DFT results

SrAuP (space group P-6m2) by PBEsol (remark: without LO-TO splitting) → highest optical phonon frequency at Γ 237 1/cm
ZnO (space group R3m) by r²SCAN → V/N 12 Å^3/atom; vs experiment: ZnO (P63mc): volume = 11.90 Å³/atom (293 K, diffraction)